* ordered Mg0.5Zn0.5Pt(112) slab (I4/mmm): r²SCAN (remark: on (112), with the saddle 0.08 eV below the gas) r2SCAN E_act for surface dissociation of H2O (gas-phase initial state) 0.00 eV
* ThOsAlH2 (P63/mmc): r²SCAN modulus of rigidity 46 GPa, E-modulus 123 GPa
* BeSe (beryllium selenide) (P2/m): r2SCANh E_form -0.44 eV per atom
* ordered In0.5Ga0.5S (C2/c): the study of doping limits (r2SCAN+rVV10, against HSE06's band edges) p-type doping limit relative to the valence band maximum 0.73 eV
* Y2Si3O9 (P63/mcm): HSE06 with spin-orbit coupling where it matters, at 300 K conduction-band DOS effective mass from HSE06 0.57 m0
* Mg2Al2Si6C7O3 (P-3m1): r2SCAN+rVV10 bulk modulus K 202 GPa
* Ti16Ru15Sb(331) slab (Fm-3m): r²SCAN specific surface energy 2.61 J m-2
* Ba7B30 (P4/mmm), face: (1 1 5): r2SCAN+rVV10 {115} Wulff area fraction 0.0 %
* Mg19Sb13 (P2/m): r2SCAN+rVV10 calculated minimum direct band gap 0.91 eV
* full-Heusler Co2MnAl: r²SCAN magnetization M 1.03 Bohr magnetons per atom [measured: saturation moment per atom 1.002 μB (polycrystal, 4.2 K, magnetisation at 70 kOe)]
* Cu11Au7Si2(001) slab (Cm): r²SCAN specific surface energy 1.16 J m-2
* Ni4CuGa3(221) slab (Cmmm), slab: large: r²SCAN hydrogen adsorption energy calculated with the r²SCAN functional -0.67 eV, chlorine adsorption energy calculated with the r²SCAN functional -1.22 eV, hydrogen adsorption energy minus chlorine adsorption energy with the r2SCAN meta-GGA functional 0.55 eV
* Li2TiS3 (C2/m): r2SCAN+rVV10 atomic volume 16.2 Å3/atom
* La6Rh5(100) slab (Pnnm): r²SCAN specific surface energy 0.96 J m-2
* Ag23Hg(AsO4)7(SO4) (P1), no spin: HSE06 E_form -0.68 eV per atom
* NaSrTaSiO6 (F-43m): HSE06 magnetization M 0.00 Bohr magnetons per atom
* weberite-type Na2Te2O7: HSE06 calculated minimum direct band gap 2.71 eV, calculated band gap in the presence of spin-orbit coupling 2.70 eV
* Hf8Zr8C12F9 (R3): r²SCAN atomic volume 13.0 Å3/atom
* CsZr2As3 (R-3m): r²SCAN atomic volume 26.2 Å3/atom
* Rb2BaSiO4 (P213): HSE06 calculated minimum direct band gap 5.57 eV
* Mg2Sc2Sn2O9 (P-3c1): HSE06 E_form -2.63 eV per atom
* NaNbO3 (sodium metaniobate) (Pnma): r²SCAN magnetization M 0.00 Bohr magnetons per atom
* Ag2HgSnTeSe3 (Cm): r2SCAN+rVV10 ρ 6.46 g/cm3, ΔE vs. competing phases 31 meV/atom, cohesive energy (E_coh) 2.85 eV per atom
* FrLuO2 (R-3m): r2SCAN+rVV10 atomic volume 18.2 Å3/atom